Calculated properties

DFT-PBE predicts that Zn3STe2 (I-4m2) has a K0 of 50 GPa.
DFT-PBE gives HfCrN2 (P4/mmm) a K0 of 239 GPa.
PET-OMAD-S (machine-learned potential) predicts that NbSi4C5 (P3m1) has a K0 of 205 GPa.
PET-OMAD-S+D3(BJ) (machine-learned potential) predicts that In2SeS (P-6m2) has a K0 of 38 GPa.
MACE-MPA-0 (machine-learned potential) gives KScSn2O6 (Amm2) a K0 of 118 GPa.
DFT-PBEsol gives lanthanum oxychloride (P4/nmm) a K0 of 80 GPa.
DFT-PBE predicts that L12 lanthanum tristannide has a K0 of 51 GPa. In experiments on LaSn3 (Pm-3m), the bulk modulus is 51.5 GPa (295 K, from elastic constants of the neutron phonon dispersion).
DFT-r2SCAN gives Ta2NbGe3 (P-3m1) a K0 of 158 GPa.
DFT-PBEsol predicts that InGaSb2 (P3m1) has a K0 of 45 GPa.
PBE+D3(BJ) predicts that Ge2SSe3 (P3m1) has a K0 of 38 GPa.
GFN1-xTB (tight binding) predicts that SiSn (P-3m1) has a K0 of 56 GPa.
PET-OMat-S (machine-learned potential) predicts that LaAgCoGe2 (I-4m2) has a K0 of 90 GPa.
DFT-PBEsol gives MgZnO2 (Pmc21) a K0 of 133 GPa.
EAM (force field) gives FeCoNi2 (Pmm2) a K0 of 160 GPa.
MS2 predicts that rock-salt lead(II) telluride has a K0 of 44 GPa. Measurements on it find a bulk modulus of 38.9 GPa (NaCl-type, 298 K, X-ray diffraction).
DFT (LDA) gives KIn2CP (P4mm) (remark: doubtful: it relaxed to a cell whose proportions differ from the given one's by over 8%) a K0 of 33 GPa.